Computed values

We ran DFT-LDA on ordered AlP₀.₆As₀.₄ (I4̄m2, No. 119) and found that its compression modulus is 83 GPa. We ran CHGNet 0.3.0 (machine-learned potential) on GeSiO4 (Pmn21) (+1.5% shear strain between [001] and [100]) (remark: without LO-TO splitting) and found that its highest Γ-point phonon frequency is 871 cm⁻¹. We ran DFT (r2SCAN) on cubic Ca₂Si and found that its cell volume per atom is 30.7 Å3/atom. We ran r2SCAN+rVV10 on TiPI (P3m1) and found that its reciprocal of the direction-averaged inverse hole effective mass is 0.462 m_0. We ran DFT-LDA on hcp Co (P6₃/mmc, No. 194) (remark: without LO-TO splitting) and found that its highest Γ-point phonon frequency is 300 cm⁻¹. When ordered AlSb₀.₂₅As₀.₇₅ (P4̄3m, No. 215) is calculated with DFT (PBEsol), the cell volume per atom is 24.4 Å3/atom. When WO₃ (Pm3̄m, No. 221) (-3% biaxial strain in the (110) plane, other dimensions held) is calculated with PET-OMAD-S (machine-learned potential), the frequency of the lowest Γ-point optical mode (negative values denote imaginary frequencies) is -197.9 cm⁻¹. We ran DFT (PBE) on Ba2ZrSnO6 (P4/mmm) and found that its formation energy is -2.74 eV/atom. We ran rev-vdW-DF2 on PdAsSe (Immm, No. 71) (at 20 GPa) and found that its electronic density of states near the Fermi level (within about 0.2 eV) is 0.482 states/eV per atom. When HfW₅N₆ (P6̄m2, No. 187) is calculated with PET-OMat-S (machine-learned potential) (remark: without LO-TO splitting), the highest Γ-point phonon frequency is 616 cm⁻¹. We ran DFT (r2SCAN) on PbSiCSn (P3m1, No. 156) (on the lattice of GeSiCSn) and found that its mean nearest-neighbor separation is 2.167 Å and its average nearest-neighbor distance at the 4-coordinate Pb site is 2.549 Å. When ordered Hg₀.₅Zn₀.₅S₀.₅Te₀.₅ (R3m, No. 160) (+1.5% uniaxial strain along [11-20], other dimensions held) is calculated with DFT (PBE), the mean nearest-neighbor separation is 2.574 Å, the shortest Te nearest-neighbour distance is 2.673 Å and the largest Te–ligand distance in the first coordination shell is 2.815 Å. When CSi₅N₈ (R3̄m, No. 166) is calculated with MACE-MPA-0 (machine-learned potential), the modulus of rigidity (Hill average) is 166.5 GPa, the VRH Young's modulus is 420.3 GPa, the single-crystal elastic constant C11 is 623.8 GPa, the single-crystal elastic constant C12 is 153.9 GPa, the single-crystal elastic constant C13 is 106.5 GPa and the single-crystal elastic constant C33 is 672.0 GPa. We ran GLLB-SC on InGaN2 (Cm) and found that its theoretical bandgap is 1.06 eV. When In0.5Ga0.5N (alloy, wurtzite, P63mc) is measured, the band gap is 1.75 eV (film, 295 K, optical absorption). When W₃Ni (Pm3̄m, No. 221) is calculated with DFT (PBEsol), the formation energy is 0.17 eV/atom. We ran PET-OMat-S (machine-learned potential) on ordered Zr₀.₅Ti₀.₅Si (Pmmm, No. 47) and found that its modulus of rigidity (Hill average) is 34.19 GPa, its VRH Young's modulus is 93.30 GPa, its ν_H is 0.364, its polycrystalline longitudinal sound velocity is 5.709 km s⁻¹, its speed of sound (shear waves, polycrystal) is 2.637 km s⁻¹ and its Debye temperature (elastic) is 347.5 K.